Computed values

In₄GaP₄As in #119 / HSE06 hybrid DFT / volume: 25.1 Å³ per atom
CdZn₃S₃Se in #156 / PET-OMAD-S (machine-learned potential) / volume: 21.3 Å³ per atom
Li₂CdSiSe₄ in #82 / DFT (PBEsol) / volume: 23.8 Å³ per atom
delafossite YCuO₂ in #166 / HSE06 hybrid DFT / volume: 15.3 Å³ per atom
MoSSe in #62 / DFT (PBEsol) / volume: 16.9 Å³ per atom
Sr4Ir2Pt2C3N in Fmmm / r2SCAN meta-GGA / volume: 19.6 Å³ per atom
RbNa₂CuO₂ in #58 / MACE-MPA-0 (machine-learned potential) / volume: 18.6 Å³ per atom
TaAu in P4/nmm / DFT (PBEsol) / volume: 17.2 Å³ per atom
Hg₄SeTe₃ in #156 / r2SCAN meta-GGA / volume: 34.0 Å³ per atom
L21 HfCu₂Al / DFT (PBEsol) / volume: 14.4 Å³ per atom
MgZnHfTiN₄ in #10 / r2SCAN meta-GGA / volume: 10.5 Å³ per atom
titanium(III) bromide (TiBr₃) in #148 / BEEF-vdW / volume: 30.9 Å³ per atom [measured: volume = 28.21 Å³/atom (diffraction)]
orthorhombic tridymite (silicon(IV) oxide) in #20, +1% (100) biaxial strain / HSE06 hybrid DFT / volume: 15.9 Å³ per atom [measured: unstrained SiO2 (C2221): volume = 15.08 Å³/atom (diffraction)]
HgCu in #187 / PET-OMAD-S (machine-learned potential) / volume: 16.3 Å³ per atom
W₃V in #123 / vdW-DF / volume: 15.9 Å³ per atom
HfTiN2O in I4mm / PET-OMAD-S (machine-learned potential) / volume: 15.4 Å³ per atom
Si₃GeC₆ in #8 / r2SCAN meta-GGA / volume: 10.2 Å³ per atom
MgH₄O₂I₂ in #12 / OFR2 / volume: 18.6 Å³ per atom
Cs₂La₂ZnCdSe₆ in #38 / DFT (PBEsol) / volume: 32.4 Å³ per atom
InGa2P3 in I-4m2, -1.5% biaxial strain in the (001) plane / r2SCAN meta-GGA / volume: 21.6 Å³ per atom
Bi₃S₃O₂ in #139, under uniaxial strain of +1.5% in the [100] direction / r2SCAN+D3(BJ)-ATM / volume: 20.7 Å³ per atom [measured: unstrained Bi3S3O2 (I4/mmm): volume = 20.31 Å³/atom (diffraction)]
B₂NAs in #115, under uniaxial strain of +0.8% in the [001] direction / HSE06 hybrid DFT / volume: 9.5 Å³ per atom
V₂Ru₃In in #123 / DFT (PBEsol) / volume: 14.2 Å³ per atom
NbWSbP in #44 / HSE06 hybrid DFT / volume: 17.5 Å³ per atom